Computed values

| Crystal | Symmetry | Method | Calculated smallest direct band-gap energy E_g,dir [eV] | experimental value |
|---|---|---|---|---|
| SSe5 | C2 | HSE | 1.98 | - |
| beta′-MoO3 | P21/c | HSE | 2.83 | MoO3 (orthorhombic alpha-MoO3, Pnma): smallest direct gap = 3.2 eV (nanostructure, diffuse reflectance spectroscopy) |